Relaxed structures from a DFT study of Rh on Mg's site in MgAl2O4 (Fd-3m)

They can include metastable forms and reference structures, such as a clean host or a free molecule. Learned potentials proposed many of the starting structures, and made any amorphous part.

A periodic cell (Al24Mg11O48Rh, charge -2, net moment 1 μB), relaxed in HSE06:
84
Lattice="-8.0847 -4.0424 4.0424 -4.0424 4.0424 8.0847 -4.0424 8.0847 -4.0424" pbc="T T T"
Al -4.025 6.094 -2.002
Al -6.106 8.035 -1.996
O -5.974 6.131 -1.866
O -9.953 3.88 -0.18
O -4.14 6.154 -0.078
O -5.973 7.962 -0.08
Al -2.093 1.899 -0.026
Al -8.121 4.056 -0.001
Al -6.064 6.061 0.01
O -3.994 1.875 0.105
O -6.189 4.152 0.115
O -7.963 5.965 0.129
Mg -7.081 9.137 0.986
Mg -7.097 0.968 1.05
O -2.211 1.84 1.898
O -7.972 4.176 1.922
O -6.166 5.957 1.917
Al -10.074 -0.03 2.049
O -4.067 0.063 1.973
O -10.166 1.876 1.957
Al -4.092 1.962 2.012
Al -6.074 4.038 2.001
Al -8.061 6.101 2.034
O -5.991 2.14 2.126
O -4.163 3.91 2.065
Al -10.019 8.235 2.103
O -8.139 -0.225 2.212
O -12.302 3.88 2.169
O -9.884 6.308 2.238
O -8.121 8.042 2.187
Mg -9.099 3.065 3.024
Mg -5.052 7.091 3.016
Mg -5.228 -1.106 3.138
O -8.54 -2.703 3.582
O -4.144 2.134 3.87
O -5.94 3.955 3.892
Al -3.975 3.998 3.938
O -9.91 -0.225 3.983
Al -12.124 4.056 4.001
O -8.164 6.211 3.959
O -9.936 8.042 4.002
Al -7.977 -0.011 4.146
Al -6.034 2.095 4.08
O -10.201 4.176 4.15
Al -10.089 6.101 4.062
Al -8.037 8.12 4.085
O -6.059 0.268 4.241
O -7.956 1.942 4.167
O -11.993 5.965 4.159
O -6.124 8.22 4.178
O -7.937 10.017 4.186
Rh -7.212 -2.242 4.91
Mg -11.072 0.968 5.026
Mg -7.102 5.018 5.021
Mg -11.137 9.137 5.041
O -3.85 4.003 5.746
O -12.008 4.152 5.933
O -6.107 2.068 6.016
Al -10.121 4.038 6.048
O -10.205 5.956 5.956
Al -14.118 8.035 6.016
O -7.944 8.22 5.998
O -7.881 0.269 6.064
O -9.996 2.14 6.132
Al -8.042 2.095 6.088
O -13.988 6.131 6.149
Al -12.112 6.061 6.059
O -6.055 6.204 6.068
O -12.202 7.962 6.15
O -8.231 3.955 6.182
Mg -8.984 -1.106 6.895
Mg -9.106 7.091 7.07
Mg -4.912 3.292 7.21
Al -10.11 1.962 8.03
O -8.252 2.134 7.979
O -10.058 3.909 7.959
O -12.2 6.154 7.982
O -10.149 0.063 8.056
O -12.017 1.875 8.129
Al -8.184 3.998 8.148
Al -14.124 6.094 8.097
O -6.376 4.003 8.272
O -10.225 1.84 9.912
Al -12.149 1.899 10.03

A periodic cell (Al24Mg11O48Rh, charge -3), relaxed in HSE06:
84
Lattice="-8.0847 -4.0424 4.0424 -4.0424 4.0424 8.0847 -4.0424 8.0847 -4.0424" pbc="T T T"
Al -4.03 6.092 -2.001
Al -6.127 8.026 -1.982
O -5.981 6.119 -1.857
O -9.936 3.866 -0.191
O -4.145 6.147 -0.069
O -5.982 7.954 -0.068
Al -2.072 1.905 0.002
Al -8.118 4.052 -0.005
Al -6.07 6.058 0.014
O -3.996 1.873 0.115
O -6.188 4.148 0.114
O -7.963 5.957 0.128
Mg -7.098 9.145 0.978
Mg -7.092 0.971 1.062
O -2.242 1.824 1.92
O -7.975 4.173 1.921
O -6.173 5.959 1.919
O -4.107 0.056 1.999
O -10.168 1.88 1.954
Al -4.106 1.955 2.023
Al -6.073 4.046 2.004
Al -8.083 6.1 2.027
Al -10.063 -0.028 2.059
O -5.995 2.16 2.126
O -4.166 3.92 2.058
Al -10.032 8.217 2.09
O -8.145 -0.219 2.19
O -12.313 3.866 2.187
O -9.902 6.313 2.221
O -8.117 8.041 2.191
Mg -9.092 3.056 3.03
Mg -5.053 7.088 3.025
Mg -5.328 -1.143 3.212
O -8.592 -2.8 3.531
O -4.139 2.157 3.865
O -5.934 3.979 3.89
Al -3.947 4.003 3.928
O -9.933 -0.219 3.977
Al -12.128 4.052 4.004
Al -10.095 6.1 4.039
O -8.17 6.206 3.952
O -9.932 8.041 4.006
Al -6.033 2.129 4.099
O -10.202 4.173 4.148
Al -8.041 8.122 4.081
Al -7.919 -0.087 4.203
O -7.945 1.961 4.178
O -11.994 5.957 4.159
O -6.129 8.225 4.173
O -7.937 10.021 4.185
O -6.004 0.343 4.263
Rh -7.27 -2.273 4.852
Mg -11.061 0.971 5.031
Mg -7.097 5.031 5.025
Mg -11.144 9.145 5.025
O -3.814 3.978 5.727
O -12.008 4.148 5.934
O -10.204 5.958 5.95
O -6.095 2.118 6.027
Al -10.118 4.046 6.05
Al -14.105 8.025 5.996
O -7.949 8.225 5.993
O -7.86 0.343 6.118
Al -8.023 2.129 6.09
O -9.997 2.16 6.127
O -13.98 6.118 6.142
Al -12.108 6.057 6.052
O -6.064 6.224 6.059
O -12.191 7.954 6.14
O -8.232 3.979 6.188
Mg -8.91 -1.143 6.795
Mg -9.098 7.088 7.069
Mg -4.915 3.307 7.207
O -10.123 0.056 8.016
Al -10.1 1.955 8.016
O -8.257 2.157 7.984
O -10.065 3.92 7.957
O -12.191 6.147 7.978
O -12.007 1.873 8.127
Al -14.123 6.092 8.092
Al -8.195 4.003 8.176
O -6.396 3.979 8.308
O -10.203 1.824 9.881
Al -12.12 1.905 10.051

A periodic cell (Al24Mg11O48Rh, charge +3), relaxed in DD-RSH-CAM:
84
Lattice="-8.0847 -4.0424 4.0424 -4.0424 4.0424 8.0847 -4.0424 8.0847 -4.0424" pbc="T T T"
Al -4.024 5.938 -2.033
O -5.894 6.209 -1.939
O -4.116 6.22 -0.168
O -5.898 7.993 -0.161
Al -2.12 1.998 0.012
O -10.069 4 -0.02
Al -7.978 4.061 0.006
Al -6.026 6.081 -0.026
O -3.95 1.893 0.123
O -6.139 4.179 0.096
O -7.951 5.96 0.1
Mg -7.081 1.009 1.026
Rh -11.12 5.054 1.003
Mg -7.075 9.097 0.999
O -3.952 0.113 1.905
O -10.216 1.868 1.906
O -2.128 1.889 1.896
O -7.962 4.181 1.884
O -6.134 5.964 1.874
Al -2.12 0.005 2.006
Al -4.062 2.025 2.026
Al -6.03 4.044 2.016
O -10.075 6.095 2.045
Al -7.975 6.059 1.996
O -5.957 2.149 2.129
O -4.144 3.925 2.115
O -12.142 4 2.053
O -8.238 7.927 2.106
O -8.177 -0.168 2.176
Mg -5.065 -0.999 3.019
Mg -9.092 3.051 3.031
Mg -5.028 7.05 3.028
O -9.947 -0.169 3.945
O -4.156 2.137 3.922
O -5.938 3.951 3.911
O -8.245 6.146 3.877
O -10.016 7.926 3.885
O -8.116 -1.99 4.006
Al -8.074 0.111 4.048
Al -6.057 2.058 4.027
Al -4.041 4.033 4.011
Al -8.098 8.037 4.025
Al -12.117 4.061 4.144
Al -10.126 6.059 4.149
O -6.189 0.124 4.159
O -7.97 1.947 4.152
O -10.238 4.181 4.161
O -12.022 5.96 4.171
O -6.179 8.131 4.161
O -7.963 9.953 4.159
Mg -11.097 1.009 5.041
Mg -7.073 5.046 5.05
Mg -11.123 9.097 5.048
O -7.963 0.123 5.933
O -6.183 1.944 5.939
O -7.962 8.13 5.944
Al -6.078 0.112 6.045
O -12.026 4.179 5.984
O -3.912 4.156 5.95
O -10.249 5.964 5.989
Al -8.096 2.058 6.065
Al -10.107 4.043 6.093
Al -12.149 6.081 6.097
Al -6.044 8.03 6.079
O -9.993 2.149 6.165
O -8.211 3.951 6.184
O -5.901 6.135 6.221
O -14.061 6.209 6.229
O -12.284 7.993 6.224
Mg -9.103 -0.999 7.058
Mg -5.054 3.03 7.068
Mg -9.095 7.05 7.095
O -8.201 2.137 7.966
O -10.008 3.925 7.979
O -12.29 6.22 8.007
Al -10.097 2.025 8.06
Al -8.112 4.033 8.082
Al -14.155 5.938 8.098
O -10.218 0.113 8.17
O -12 1.893 8.172
O -6.172 4.156 8.21
Al -10.117 0.005 10.002
O -10.227 1.889 9.995
Al -12.11 1.998 10.002

A periodic cell (Al24Mg11O48Rh, charge +2, net moment 1 μB), relaxed in DD-RSH-CAM with forces of up to 0.12 eV/Å left:
84
Lattice="-8.0847 -4.0424 4.0424 -4.0424 4.0424 8.0847 -4.0424 8.0847 -4.0424" pbc="T T T"
Al -4.024 5.974 -2.029
O -5.912 6.196 -1.929
O -5.906 7.983 -0.151
O -4.137 6.188 -0.137
Al -2.078 2.033 0.001
O -10.019 3.906 0.012
Al -8.01 4.039 0.014
Al -6.035 6.066 -0.018
O -3.929 1.9 0.125
O -6.151 4.164 0.104
O -7.958 5.946 0.103
Mg -7.069 1.017 1.019
Rh -11.168 5.037 0.96
Mg -7.072 9.088 1.005
O -3.932 0.116 1.908
O -10.22 1.859 1.903
O -2.11 1.893 1.9
O -7.954 4.167 1.896
O -6.15 5.958 1.886
Al -2.084 -0.001 2.013
Al -4.044 2.029 2.03
Al -6.033 4.043 2.022
Al -8.012 6.049 1.994
O -10.088 6.118 2.034
O -8.2 -0.122 2.128
O -5.941 2.149 2.131
O -12.11 3.9 2.109
O -4.139 3.929 2.131
O -8.24 7.925 2.101
Mg -5.057 -0.997 3.031
Mg -9.108 3.045 3.015
Mg -5.034 7.054 3.033
O -8.165 -1.824 3.95
O -9.993 -0.123 3.922
O -4.147 2.142 3.931
O -5.934 3.946 3.923
O -8.247 6.147 3.876
O -10.022 7.925 3.882
Al -8.092 0.084 4.028
Al -6.059 2.047 4.03
Al -4.037 4.041 4.031
Al -8.105 8.05 4.018
O -6.186 0.14 4.145
O -7.975 1.942 4.147
Al -12.109 4.038 4.114
Al -10.129 6.049 4.112
O -6.192 8.149 4.142
O -7.974 9.958 4.149
O -10.227 4.167 4.169
O -12.02 5.945 4.165
Mg -7.079 5.052 5.043
Mg -11.102 1.016 5.053
Mg -11.118 9.088 5.051
O -7.977 0.14 5.935
O -6.183 1.927 5.939
O -7.98 8.149 5.931
Al -6.092 0.064 6.03
O -12.019 4.164 5.973
O -3.909 4.17 5.98
O -10.237 5.958 5.974
Al -8.092 2.047 6.063
Al -10.101 4.043 6.09
Al -12.142 6.067 6.088
Al -6.061 8.053 6.061
O -9.991 2.149 6.181
O -8.199 3.946 6.188
O -14.053 6.198 6.212
O -5.927 6.157 6.194
O -12.275 7.984 6.217
Mg -9.092 -0.996 7.066
Mg -5.06 3.02 7.062
Mg -9.089 7.054 7.089
O -8.19 2.142 7.975
O -9.991 3.93 7.983
O -12.263 6.191 7.986
Al -10.092 2.029 8.077
Al -8.091 4.04 8.085
Al -14.154 5.976 8.099
O -10.214 0.117 8.19
O -11.998 1.9 8.192
O -6.141 4.17 8.214
Al -10.11 0.001 10.038
O -10.221 1.894 10.01
Al -12.12 2.034 10.042

A periodic cell (Al24Mg11O48Rh, charge +1, net moment 2 μB), relaxed in DD-RSH-CAM with forces of up to 0.13 eV/Å left:
84
Lattice="-8.0847 -4.0424 4.0424 -4.0424 4.0424 8.0847 -4.0424 8.0847 -4.0424" pbc="T T T"
Al -2.027 4.026 -2.01
Al -4.043 6.028 -2.043
O -5.947 6.171 -1.924
O -4.147 6.193 -0.146
O -5.935 7.976 -0.14
Al -2.089 2.037 0.016
O -9.91 3.846 -0.019
Al -8.011 4.019 0.01
Al -6.047 6.067 -0.018
O -3.95 1.908 0.118
O -6.15 4.156 0.108
O -7.955 5.938 0.104
Rh -11.116 5.046 0.848
Mg -7.059 0.999 1.032
Mg -7.061 9.096 1.004
O -3.94 0.114 1.908
O -10.214 1.876 1.902
O -2.161 1.907 1.911
O -7.94 4.157 1.906
O -6.157 5.957 1.891
Al -2.053 -0.004 2.005
Al -4.054 2.023 2.034
Al -6.044 4.05 2.029
Al -8.049 6.065 2.003
O -5.948 2.144 2.148
O -12.253 3.913 2.072
O -4.151 3.933 2.143
O -9.975 6.193 2.081
O -8.191 7.97 2.121
O -8.195 -0.133 2.157
Mg -5.044 -0.999 3.043
Mg -9.098 3.04 3.011
Mg -5.036 7.065 3.023
O -10.019 -0.1 3.926
O -4.155 2.143 3.942
O -5.934 3.943 3.94
O -8.207 6.164 3.904
O -9.997 7.957 3.906
O -8.276 -1.836 4.03
Al -6.064 2.039 4.047
Al -12.122 4.047 4.04
Al -4.039 4.039 4.042
Al -10.108 6.058 4.04
Al -8.087 8.065 4.024
Al -8.108 0.066 4.056
O -10.227 4.162 4.134
O -12.012 5.948 4.141
O -7.953 9.973 4.145
O -6.193 0.126 4.156
O -7.977 1.931 4.156
O -6.169 8.167 4.157
Mg -11.119 9.085 5.044
Mg -11.13 1.026 5.051
Mg -7.08 5.053 5.053
O -6.182 1.917 5.948
O -12.013 4.154 5.937
O -10.221 5.947 5.937
O -7.973 8.177 5.931
O -7.975 0.142 5.951
O -3.907 4.168 5.999
Al -6.062 0.029 6.05
Al -8.09 2.038 6.07
Al -10.108 4.041 6.06
Al -12.117 6.053 6.063
O -9.998 2.141 6.177
O -8.209 3.937 6.182
O -14.028 6.182 6.191
O -5.94 6.164 6.198
O -12.245 7.967 6.192
Mg -9.096 -1.009 7.053
Mg -5.063 3.021 7.082
Mg -9.097 7.064 7.063
O -8.207 2.136 7.979
O -10 3.918 7.978
O -12.211 6.149 7.966
Al -10.102 2.023 8.079
Al -8.101 4.042 8.087
Al -14.12 5.991 8.091
O -10.215 0.114 8.203
O -12.005 1.902 8.207
O -6.189 4.166 8.197
O -10.232 1.888 10.042
Al -10.087 -0.016 10.063
Al -12.138 2.028 10.068

A periodic cell (Al24Mg11O48Rh, net moment 3 μB), relaxed in DD-RSH-CAM:
84
Lattice="-8.0847 -4.0424 4.0424 -4.0424 4.0424 8.0847 -4.0424 8.0847 -4.0424" pbc="T T T"
Al -4.053 6.042 -2.013
O -5.97 6.159 -1.896
O -9.925 3.866 -0.185
O -4.169 6.158 -0.096
O -5.969 7.957 -0.097
Al -2.044 2.032 -0.014
Al -8.059 4.027 -0.013
Al -6.069 6.057 0.004
O -3.935 1.905 0.112
O -6.174 4.147 0.117
O -7.975 5.94 0.119
Mg -7.063 1.009 1.002
Rh -11.114 5.048 1.008
Mg -7.076 9.097 1.006
O -3.937 0.111 1.906
O -10.224 1.915 1.899
O -2.137 1.903 1.903
O -7.971 4.153 1.905
O -6.174 5.942 1.912
Al -2.047 -0.013 2.032
Al -4.044 2.02 2.021
Al -6.064 4.036 2.023
Al -8.061 6.071 2.032
O -8.206 -0.095 2.113
O -5.947 2.132 2.135
O -4.157 3.924 2.136
O -8.181 7.988 2.143
O -12.307 3.866 2.197
O -9.928 6.24 2.195
Mg -5.056 -1.019 3.036
Mg -9.098 3.032 3.024
Mg -5.054 7.075 3.029
O -8.26 -1.845 3.863
O -10.009 -0.095 3.917
O -4.157 2.134 3.925
O -5.948 3.924 3.927
O -8.18 6.188 3.943
O -9.979 7.988 3.942
Al -8.094 0.024 4.029
Al -6.061 2.021 4.039
Al -4.042 4.039 4.038
Al -8.08 8.092 4.043
Al -12.136 4.027 4.063
O -12.003 5.94 4.147
Al -10.091 6.071 4.062
O -6.178 0.114 4.156
O -7.969 1.913 4.154
O -10.217 4.153 4.152
O -6.175 8.201 4.151
O -7.965 10.001 4.157
Mg -7.073 5.047 5.049
Mg -11.117 9.097 5.046
Mg -11.12 1.009 5.06
O -7.967 0.114 5.945
O -6.174 1.914 5.948
O -12.005 4.147 5.949
O -3.924 4.158 5.944
O -10.21 5.942 5.948
O -7.971 8.201 5.948
Al -6.05 0.024 6.072
Al -8.083 2.021 6.061
Al -10.1 4.036 6.059
Al -12.118 6.056 6.053
O -9.988 2.132 6.175
O -8.195 3.924 6.175
O -14.018 6.16 6.152
O -5.966 6.189 6.157
O -12.22 7.957 6.153
Mg -9.087 -1.019 7.066
Mg -5.047 3.038 7.076
Mg -9.094 7.076 7.069
O -8.197 2.134 7.966
O -9.986 3.924 7.966
O -12.219 6.158 7.953
Al -10.102 2.02 8.079
Al -8.085 4.039 8.081
Al -14.135 6.042 8.069
O -10.216 0.111 8.185
O -12.011 1.905 8.188
O -6.179 4.158 8.199
O -10.22 1.904 9.986
Al -10.091 -0.013 10.075
Al -12.136 2.032 10.078
Al -14.151 4.051 10.099

A periodic cell (Al24Mg11O48Rh, charge -1, net moment 2 μB), relaxed in DD-RSH-CAM:
84
Lattice="-8.0847 -4.0424 4.0424 -4.0424 4.0424 8.0847 -4.0424 8.0847 -4.0424" pbc="T T T"
Al -4.065 6.069 -2.003
Al -6.106 8.069 -1.986
O -5.989 6.146 -1.884
O -9.842 3.846 -0.27
O -4.181 6.143 -0.073
O -6.01 7.943 -0.055
Al -2.028 2.032 -0.008
Al -8.049 4.024 -0.031
Al -6.077 6.057 0.017
O -3.94 1.906 0.112
O -6.169 4.141 0.121
O -7.962 5.933 0.123
Mg -7.053 1.006 1.002
Rh -11.112 4.964 1.002
Mg -7.091 9.106 1.012
O -3.957 0.102 1.918
O -10.227 1.931 1.894
O -2.166 1.905 1.911
O -7.961 4.146 1.906
O -6.18 5.935 1.927
Al -10.111 0.021 2.012
Al -4.051 2.017 2.023
Al -6.07 4.039 2.027
Al -8.084 6.069 2.032
Al -10.093 8.093 2.031
O -8.21 -0.081 2.101
O -5.948 2.134 2.136
O -4.163 3.926 2.14
O -9.911 6.268 2.216
O -8.173 8.003 2.152
O -12.39 3.855 2.276
Mg -9.109 3.046 3.014
Mg -5.061 7.08 3.032
Mg -5.087 -1.055 3.07
O -8.286 -1.814 3.843
O -10.024 -0.078 3.912
O -4.163 2.139 3.926
O -5.95 3.924 3.931
Al -8.093 0.01 4.031
Al -6.066 2.022 4.045
Al -4.037 4.039 4.038
Al -10.091 6.069 4.039
O -8.169 6.195 3.953
O -9.97 8.005 3.95
Al -8.08 8.104 4.043
Al -12.152 4.026 4.071
O -6.174 8.217 4.15
O -6.177 0.132 4.155
O -7.973 1.921 4.15
O -10.216 4.145 4.161
O -11.999 5.933 4.161
O -7.963 10.018 4.159
Mg -7.075 5.049 5.049
Mg -11.11 9.107 5.033
Mg -11.122 1.008 5.069
O -7.968 0.133 5.947
O -3.919 4.155 5.929
O -10.194 5.934 5.942
O -7.972 8.217 5.948
O -6.17 1.923 5.953
O -12 4.14 5.953
Al -12.104 6.055 6.045
Al -14.107 8.066 6.015
Al -8.078 2.022 6.058
Al -10.096 4.038 6.053
O -14.005 6.143 6.131
O -5.977 6.196 6.146
O -12.176 7.942 6.112
O -9.987 2.134 6.175
O -8.192 3.923 6.173
Mg -9.051 -1.057 7.035
Mg -5.037 3.061 7.087
Mg -9.091 7.08 7.06
O -12.192 6.139 7.94
O -8.197 2.139 7.961
O -9.983 3.924 7.961
Al -10.1 2.017 8.073
Al -8.086 4.039 8.086
Al -14.123 6.065 8.056
O -10.205 0.101 8.167
O -12.01 1.905 8.183
O -6.195 4.156 8.205
O -10.212 1.904 9.959
Al -12.132 2.031 10.097

A periodic cell (Al24Mg11O48Rh, charge -2, net moment 1 μB), relaxed in DD-RSH-CAM:
84
Lattice="-8.0847 -4.0424 4.0424 -4.0424 4.0424 8.0847 -4.0424 8.0847 -4.0424" pbc="T T T"
Al -4.031 6.086 -1.997
Al -6.101 8.034 -1.993
O -5.982 6.131 -1.86
O -9.931 3.852 -0.198
O -4.15 6.145 -0.076
O -5.977 7.952 -0.078
Al -2.09 1.902 -0.024
Al -8.118 4.045 -0.005
Al -6.07 6.056 0.011
O -3.984 1.876 0.11
O -6.192 4.151 0.122
O -7.967 5.953 0.131
Mg -7.087 0.969 1.046
Mg -7.081 9.132 0.989
O -2.205 1.839 1.898
O -7.97 4.174 1.918
O -6.175 5.952 1.914
Al -10.081 -0.033 2.042
O -4.055 0.077 1.965
O -10.17 1.868 1.952
Al -4.084 1.968 2.016
Al -6.075 4.037 2.006
Al -8.068 6.098 2.03
O -5.98 2.143 2.129
O -4.166 3.91 2.081
Al -10.022 8.237 2.1
O -8.145 -0.221 2.214
O -12.32 3.853 2.191
O -9.886 6.324 2.237
O -8.131 8.04 2.187
Mg -9.104 3.065 3.018
Mg -5.052 7.087 3.014
Mg -5.211 -1.095 3.132
O -8.545 -2.678 3.578
O -4.144 2.139 3.872
O -5.94 3.949 3.893
O -8.173 6.214 3.949
O -9.909 -0.221 3.978
Al -12.127 4.045 4.005
Al -3.977 4 3.951
O -9.936 8.04 3.992
Al -7.984 0.019 4.14
Al -6.032 2.094 4.078
Al -10.092 6.098 4.054
Al -8.042 8.121 4.081
O -6.072 0.271 4.238
O -7.951 1.948 4.171
O -10.205 4.174 4.153
O -11.991 5.953 4.155
O -6.133 8.218 4.176
O -7.93 10.013 4.192
Rh -7.218 -2.221 4.905
Mg -11.077 0.969 5.036
Mg -7.105 5.027 5.018
Mg -11.134 9.132 5.042
O -3.845 4.015 5.753
O -12 4.151 5.931
O -10.208 5.952 5.948
O -6.115 2.059 6.008
Al -10.117 4.037 6.047
Al -14.115 8.034 6.021
O -7.947 8.218 5.99
O -7.884 0.272 6.051
O -9.994 2.144 6.142
Al -8.044 2.095 6.091
O -13.982 6.131 6.141
Al -12.111 6.056 6.052
O -6.056 6.21 6.067
O -12.201 7.952 6.146
O -8.23 3.949 6.183
Mg -8.99 -1.095 6.911
Mg -9.108 7.087 7.07
Mg -4.909 3.3 7.214
Al -10.107 1.968 8.039
O -8.251 2.14 7.979
O -10.042 3.91 7.957
O -12.198 6.145 7.973
O -10.157 0.077 8.067
O -12.012 1.876 8.139
Al -8.172 4 8.146
Al -14.12 6.085 8.091
O -6.37 4.015 8.278
O -10.225 1.839 9.918
Al -12.147 1.902 10.033

A periodic cell (Al24Mg11O48Rh, charge -3), relaxed in DD-RSH-CAM with forces of up to 0.18 eV/Å left:
84
Lattice="-8.0847 -4.0424 4.0424 -4.0424 4.0424 8.0847 -4.0424 8.0847 -4.0424" pbc="T T T"
Al -4.035 6.085 -1.998
Al -6.122 8.026 -1.981
O -5.987 6.121 -1.852
O -9.917 3.844 -0.206
O -4.154 6.141 -0.068
O -5.985 7.946 -0.069
Al -2.07 1.907 0.001
Al -8.116 4.042 -0.008
Al -6.076 6.054 0.015
O -3.989 1.873 0.119
O -6.192 4.149 0.12
O -7.967 5.945 0.133
Mg -7.097 9.141 0.98
Mg -7.084 0.972 1.057
O -2.236 1.822 1.915
O -7.972 4.17 1.918
O -6.181 5.953 1.916
O -4.096 0.07 1.991
O -10.172 1.872 1.95
Al -4.098 1.96 2.025
Al -6.073 4.044 2.007
Al -8.089 6.097 2.026
Al -10.07 -0.033 2.053
O -5.985 2.162 2.129
O -4.169 3.92 2.073
Al -10.031 8.222 2.091
O -8.154 -0.218 2.184
O -12.328 3.844 2.205
O -9.903 6.327 2.219
O -8.124 8.039 2.192
Mg -9.095 3.052 3.027
Mg -5.053 7.084 3.022
Mg -5.317 -1.133 3.209
O -8.594 -2.781 3.529
O -4.138 2.163 3.865
O -5.934 3.972 3.89
Al -3.948 4.005 3.938
O -8.178 6.208 3.944
O -9.939 -0.217 3.969
Al -12.13 4.042 4.007
Al -10.097 6.097 4.033
O -9.93 8.038 3.999
Al -6.029 2.128 4.1
Al -8.045 8.123 4.077
Al -7.922 -0.067 4.201
O -7.939 1.964 4.184
O -10.205 4.17 4.151
O -11.989 5.945 4.156
O -6.138 8.225 4.17
O -7.931 10.018 4.191
O -6.011 0.348 4.269
Rh -7.27 -2.261 4.852
Mg -11.066 0.971 5.038
Mg -7.101 5.036 5.021
Mg -11.142 9.141 5.026
O -3.809 3.989 5.73
O -12.002 4.149 5.93
O -10.207 5.953 5.942
O -6.1 2.115 6.023
Al -10.115 4.044 6.049
Al -12.108 6.054 6.046
Al -14.104 8.026 6
O -7.953 8.225 5.984
O -7.854 0.348 6.112
Al -8.022 2.128 6.094
O -9.994 2.162 6.137
O -13.974 6.12 6.136
O -6.067 6.227 6.057
O -12.192 7.946 6.137
O -8.232 3.972 6.188
Mg -8.913 -1.133 6.806
Mg -9.1 7.084 7.069
Mg -4.912 3.319 7.211
O -10.132 0.07 8.027
Al -10.098 1.96 8.025
O -8.258 2.163 7.984
O -10.05 3.92 7.954
O -12.19 6.141 7.969
O -12.004 1.873 8.134
Al -14.12 6.085 8.087
Al -8.185 4.005 8.174
O -6.392 3.99 8.314
O -10.207 1.822 9.886
Al -12.121 1.907 10.052

A periodic cell (Al24Mg11O48Rh, charge +1, net moment 4 μB), relaxed in DD-RSH-CAM:
84
Lattice="-8.0847 -4.0424 4.0424 -4.0424 4.0424 8.0847 -4.0424 8.0847 -4.0424" pbc="T T T"
Al -4.047 6.007 -2.018
O -5.948 6.171 -1.909
O -9.972 3.893 -0.136
O -4.154 6.172 -0.119
O -5.943 7.966 -0.123
Al -2.062 2.026 -0.003
Al -8.041 4.032 -0.005
Al -6.059 6.06 -0.005
O -3.934 1.904 0.115
O -6.168 4.154 0.112
O -7.975 5.944 0.112
Mg -7.068 1.01 1.009
Rh -11.115 5.05 1.007
Mg -7.073 9.094 1.001
O -3.935 0.114 1.904
O -10.223 1.904 1.9
O -2.126 1.9 1.901
O -7.976 4.161 1.899
O -6.167 5.948 1.9
Al -2.063 -0.01 2.019
Al -4.045 2.024 2.022
Al -6.055 4.039 2.021
Al -8.041 6.069 2.018
O -8.198 -0.114 2.134
O -5.949 2.138 2.134
O -4.152 3.926 2.132
O -9.974 6.209 2.148
O -8.198 7.971 2.132
O -12.258 3.893 2.15
Mg -5.053 -1.006 3.026
Mg -9.093 3.031 3.03
Mg -5.045 7.067 3.027
O -8.214 -1.875 3.909
O -9.989 -0.114 3.925
O -4.155 2.136 3.925
O -5.945 3.933 3.924
O -8.204 6.174 3.918
O -9.991 7.971 3.924
Al -8.088 0.054 4.034
Al -6.059 2.031 4.036
Al -4.042 4.04 4.033
Al -8.086 8.076 4.037
Al -12.128 4.032 4.081
O -10.224 4.162 4.147
O -12.01 5.944 4.148
Al -10.104 6.07 4.081
O -6.18 0.115 4.157
O -7.967 1.923 4.155
O -6.177 8.178 4.154
O -7.965 9.988 4.158
Mg -7.072 5.052 5.05
Mg -11.114 1.009 5.054
Mg -11.121 9.094 5.05
O -7.965 0.116 5.942
O -6.178 1.922 5.945
O -7.968 8.178 5.945
O -12.01 4.155 5.954
O -3.921 4.16 5.953
O -10.223 5.948 5.955
Al -6.057 0.054 6.065
Al -8.087 2.032 6.064
Al -10.101 4.038 6.067
Al -12.128 6.06 6.063
Al -6.06 8.076 6.063
O -9.989 2.137 6.173
O -8.198 3.934 6.177
O -14.032 6.171 6.175
O -5.941 6.174 6.181
O -12.245 7.966 6.179
Mg -9.096 -1.006 7.07
Mg -5.053 3.03 7.07
Mg -9.095 7.066 7.077
O -8.197 2.136 7.968
O -9.991 3.926 7.97
O -12.242 6.172 7.968
Al -10.1 2.024 8.077
Al -8.089 4.039 8.08
Al -14.14 6.007 8.075
O -10.218 0.114 8.187
O -12.007 1.904 8.188
O -6.169 4.159 8.201
O -10.221 1.9 9.996
Al -10.103 -0.01 10.059
Al -12.125 2.026 10.061
